First-principles data

C2CrTi in #166, neutral interstitial nitrogen (N_i), supercell size: 28 atoms by DFT-PBEsol => maximum change in position of a host atom 0.483 Å
ScInO3 in R3c, Ti substituting for In, 1 in 8 by DFT-PBE (remark: doubtful: it includes the strain energy of another functional's geometry) => ΔE_sub -3.3 eV
AuCuSn2, (010) film, about 11 Å thick ({0001} on the underlying hexagonal axes) by DFT-PBE => cell parameter a 4.342 Å, b lattice parameter 7.452 Å, mean nearest-neighbour distance 2.678 Å, thickness between the outermost atoms 10.37 Å
ordered Cd0.5Hg0.5Br2 in #115, bromine-site selenium (Se_Br) (next to 2 Hg), +0.75% (001) epitaxial strain, dopant fraction 1/16 by PBE+D3(BJ) => net magnetic moment of the simulation cell (spin only) 1 Bohr magnetons, largest local magnetic moment (spin contribution) 0.478 Bohr magnetons
O4TiW in #119 by DFT (r2SCAN) (remark: doubtful: it includes the strain energy of another functional's geometry) => formation energy -2.6 eV atom⁻¹
AsMgNa in #129, arsenic-site sulfur (S_As), on 1 of 8 sublattice sites by PET-OMAD-S (machine-learned potential) => ΔE_sub -0.9 eV
AsCuMg in #129, (001) surface, thickness t = 18.7 Å by DFT-PBE => DOS near EF (about ±0.2 eV) 0.080 states/eV per atom
Al2NP in P3m1, (11-20) surface, 3.5 Å film by revPBE => IP 5.6 eV
PtSe4Sn in #12, nanosheet, 2 monolayers by rSCAN => IP 5.7 eV
face-centered tetragonal In, (101) surface, thickness t = 11.1 Å by DFT-PBE => mean nearest-neighbour distance 3.298 Å, geometric slab thickness excluding atomic radii 8.032 Å
ordered ScSbS1.5Te1.5 in #8 by PET-OMAD-S (machine-learned potential) (remark: doubtful: it includes the strain energy of another functional's geometry) => formation energy -0.8 eV atom⁻¹
C5GeSi6 in #8, carbon-site sulfur (S_C) (site 3 of 5), on 1 of 15 sublattice sites by DFT (LDA) (remark: doubtful: it includes the strain energy of another functional's geometry) => ΔE_sub 1.0 eV
Sb2Ta in #12 by SevenNet-0 (machine-learned potential) => formation energy -0.1 eV atom⁻¹
S3SeSnV, nanosheet by DFT-PBE => workfunction 5.6 eV
Cu3Sn in #194, (0001) surface, thickness t = 6.4 Å by DFT-PBEsol => mean nearest-neighbour distance 2.616 Å, geometric slab thickness excluding atomic radii 4.756 Å, shortest interatomic distance 2.577 Å
OZn by HSE06@PBE => computed minimum direct band gap 2.576 eV [lab value: band gap = 3.37 eV (wurtzite)]
Ga2InO6Sc in #164, (10-10) surface, thickness t = 8.6 Å by DFT-PBEsol => mean nearest-neighbour distance 1.950 Å, geometric slab thickness excluding atomic radii 7.991 Å, shortest interatomic distance 1.814 Å
Al2PAs in R3m, (11-20) surface, 3.9 Å film by PBE+D3 => IP 5.8 eV
ordered Ga0.8Al0.2As in #160, (11-20) surface, thickness t = 6.1 Å by optB88-vdW => IP 5.1 eV
GeMg2, (111) slab, ≈11 Å thick, Mg → Sn substitution at the outermost Mg sites by DFT-PBE => DOS near EF (about ±0.2 eV) 0.189 states/eV per atom
ordered Mg0.5Zn0.5SiO3 in #146, silicon-site vanadium (site 1 of 2), V doping level: 25% by mBJ => computed highest occupied to lowest unoccupied eigenvalue gap 2.238 eV
GeSiC2 in I-42d by DFT-PBE => mean atomic volume 11 Å³ per atom
GaInMgO4 in #160, (11-20) surface, thickness t = 6.8 Å by DFT (LDA) => electron affinity χ 4.7 eV
zinc-blende AlN, (110) surface, thickness t = 4.7 Å by PBE0@PBE => computed minimum direct band gap 4.077 eV [lab value: AlN (F-43m): smallest direct gap = 5.93 eV (film, spectroscopic ellipsometry)]
As2MgO6 in #12 by PET-OMat-S (machine-learned potential) => Debye temperature from elastic constants 414.9 K
ScGaN2 in Pmmn, neutral Ga vacancy, 32-atom cell, from the pure elements by DFT (r2SCAN) (remark: doubtful: it includes the strain energy of another functional's geometry) => energy of formation 5.9 eV
HfSSe in #156, nanosheet, 2 monolayers by DFT (LDA) => computed band gap Eg 0.5 eV
GeSi3 in R3m, C substituting for Ge, under +1.5% of biaxial strain in the (0001) plane ({111} on the underlying cubic axes), 1 in 7 by HSE06@PBE => computed largest gap near EF 0.860 eV, computed highest occupied to lowest unoccupied eigenvalue gap 0.860 eV
Be6Co2FeMnZn6 in #121 by DFT-PBE => DOS near EF (about ±0.4 eV) 0.467 states/eV per atom, spin polarization P close to the Fermi level 1.95 %, largest local magnetic moment (spin contribution) 1.980 Bohr magnetons
LaP3O9 in C2221, neutral O vacancy (site 4 of 5), 26-atom cell, from the pure elements by DFT (r2SCAN) => energy of formation 4.7 eV
ZrTiS2Se2 in P3m1, neutral S vacancy (next to 3 Ti), under -3% of biaxial strain in the (0001) plane, 24-atom cell by PBE+D3(BJ) => average outward displacement of the defect's nearest neighbors 0.186 Å, maximum change in position of a host atom 0.187 Å
ordered PbS0.5Se0.5 in #166, neutral lead interstitial (Pb_i), 28 atoms per supercell, pure elements as reference by SevenNet-l3i5 (machine-learned potential) => energy of formation 2.2 eV